Simulation summary

Within r2SCAN0, Cs<sub>2</sub>TeSe<sub>2</sub> [Cmc2<sub>1</sub>] (uniaxial strain ε = -0.8% along [010]) is found to have a theoretical bandgap of 2.37 eV.
Within HSE06@PBE, Ga<sub>3</sub>AlO<sub>6</sub> (gallium aluminum oxide) [Cm] (uniaxial strain ε = +1.6% along [010]) is found to have a theoretical bandgap of 4.10 eV. Experiment gives Al0.5Ga1.5O3 (alloy, monoclinic beta, C2/m) a band gap of 5.15 eV (film, XPS energy loss onset).
Within RPBE, Ta<sub>9</sub>Co<sub>2</sub>S<sub>6</sub> (tantalum cobalt sulfide) [P-62m] (under biaxial strain of +1.5% in the (0001) plane, other dimensions fixed) is found to have a theoretical bandgap of 0.00 eV.
W<sub>2</sub>MoReTe<sub>8</sub> (tungsten molybdenum rhenium telluride) [Pm] (uniaxial strain ε = +1.6% along [100]) was studied in LDA, where its theoretical bandgap equals 0.00 eV.
Within WC, zirconia [I4<sub>1</sub>/amd] (cell parameters taken from NbO<sub>2</sub>) is found to have a theoretical bandgap of 2.80 eV. Experiment gives unstrained ZrO2 (phase not stated) a band gap of 5.8 eV.
Within LAK, Sn<sub>2</sub>Si<sub>3</sub>Ge<sub>5</sub> [I-4m2] is found to have a theoretical bandgap of 0.55 eV.
SnCO<sub>4</sub> [I-4] (-1.2% (001) biaxial strain) was studied in PBE0@PBE, where its theoretical bandgap equals 5.10 eV.
Within GW (G₀W₀@PBEsol), niobium pentafluoride [I4/m] is found to have a theoretical bandgap of 8.09 eV.
Within GLLB-SC, MgZnSe2 [P63mc] (at 4 GPa) is found to have a theoretical bandgap of 3.35 eV.
CdZnS<sub>2</sub> (cadmium zinc sulfide) [P-4m2] was studied in HSE06@PBE, where its theoretical bandgap equals 2.34 eV.
rhombohedral perovskite potassium niobate (uniaxial strain ε = +2% along [0001]) was studied in GW (G₀W₀@PBE), where its theoretical bandgap equals 4.03 eV.
Within vdW-DF-C09, ScB<sub>3</sub>N<sub>4</sub> [Imm2] (cell parameters taken from AlB<sub>3</sub>N<sub>4</sub>) is found to have a theoretical bandgap of 0.00 eV.